First-principles data

compound, space group, case, method, remark, ω_max(Γ) [1/cm], experiment
TaN2F4, P-1, -, rVV10, without LO-TO splitting, 2318, -
AuCoS2, R-3m, -, SevenNet-l3i5 (machine-learned potential), without LO-TO splitting, 451, -
B4 ZnO, -, uniaxial strain ∥ [1-100]: +1%, optB88-vdW, without LO-TO splitting, 546, "unstrained ZnO (P63mc): highest zone-centre phonon 551.7 cm⁻¹ (single crystal, 10 K, inelastic neutron scattering)"
R-phase BiFeO3, -, "-1.5% uniaxial deformation along [0001], cell otherwise fixed", MACE-MPA-0 (machine-learned potential), without LO-TO splitting, 537, "unstrained BiFeO3 (R3c): highest zone-centre phonon 598.84 cm⁻¹ (E mode, highest Raman-active mode)"
MgBi2O6, P42/mnm, "+3% uniaxial strain along [001], other dimensions held", PET-OMat-S+D3(BJ) (machine-learned potential), without LO-TO splitting, 612, -
NbNiSn, F-43m, under an applied pressure of 3 GPa, MACE-MPA-0 (machine-learned potential), without LO-TO splitting, 239, -
ordered Hg0.25Zn0.75S0.75Te0.25, R3m, uniaxial strain ∥ [1-100]: +0.8%, PBEsol, without LO-TO splitting, 320, -
ordered Mg0.75Cd0.25S, Cmmm, -, PBEsol, without LO-TO splitting, 330, -
ordered Ge0.375Si0.625, R3m, uniaxial strain ∥ [0001]: -0.8%, HSE12s, without LO-TO splitting, 510, -
HfSn2Te6, P-3m1, -, rVV10, without LO-TO splitting, 159, -
Na2Ag2TiSe4, C222, -, MACE-MPA-0 (machine-learned potential), without LO-TO splitting, 288, -
Mg2ScAu, F-43m, -, HSE06, without LO-TO splitting, 283, -
ScCuSi, P63/mmc, -1.6% biaxial strain parallel to (0001), PBEsol, without LO-TO splitting, 389, -
ScPtPd2, P4/mmm, under an applied pressure of 10 GPa, r2SCAN, without LO-TO splitting, 240, -
Al2RuCu, Fm-3m, at the lattice parameters of Ti2RuCu, r2SCAN, without LO-TO splitting, 276, -
Cu2Al3, P-3m1, at the lattice parameters of Ru2Al3, PET-OMat-S (machine-learned potential), without LO-TO splitting, 311, -
1T-ZrTe2, P-3m1, +1.5% uniaxial strain along [1-100], rVV10, without LO-TO splitting, 202, -
CsCl-type FeSi, -, -1% biaxial strain parallel to (111), PET-MAD-S 1.6 (machine-learned potential), without LO-TO splitting, 370, "unstrained FeSi (cubic B20, P213): highest zone-centre phonon 436 cm⁻¹ (Raman scattering)"
Zn2SnTe2Se2, P2, -, N12, without LO-TO splitting, 212, -
PtBiTe, Pmn21, uniaxial strain ∥ [001]: +1.6%, r2SCAN, without LO-TO splitting, 154, -
ordered Hf0.5Zr0.5GeO4, I-4m2, -1.5% biaxial strain parallel to (100), PBEsol, without LO-TO splitting, 921, -
Pt7Ni2, P-31m, +2.4% biaxial strain parallel to (11-20), SevenNet-0 (machine-learned potential), without LO-TO splitting, 185, -
LiHfPtTl, F-43m, -, MACE-MPA-0 (machine-learned potential), without LO-TO splitting, 386, -
AlSeH, P1, at the lattice parameters of GaSeH, r²SCAN+D3(BJ), doubtful: the differences between the cells may be largely numerical noise or rounding; without LO-TO splitting, 4360, -
K2PbCl6, P-3m1, -, HSE06, without LO-TO splitting, 284, -
Na7BiO6, R3, -, r2SCAN, without LO-TO splitting, 542, -
ordered Li0.5Rb0.5NaS, P4mm, -, PBEsol, without LO-TO splitting, 353, -
Zr2TaC2, C2/c, -, MACE-MPA-0 (machine-learned potential), without LO-TO splitting, 603, -
Bi2O2Se, I4/mmm, +2% biaxial strain in the (100) plane, PET-OMat-S (machine-learned potential), without LO-TO splitting, 406, -
ScInSe2, P63/mmc, +2% biaxial strain parallel to (0001), PBEsol, without LO-TO splitting, 277, -
AlB2, P6/mmm, uniaxial strain ∥ [11-20]: +2.4%, LDA, doubtful; without LO-TO splitting, 985, "unstrained AlB2 (hexagonal AlB2-type, P6/mmm): highest zone-centre phonon 980 cm⁻¹ (Raman scattering)"
Sr2IrO3, Immm, at the lattice parameters of Ba2IrO3, PBEsol, without LO-TO splitting, 728, -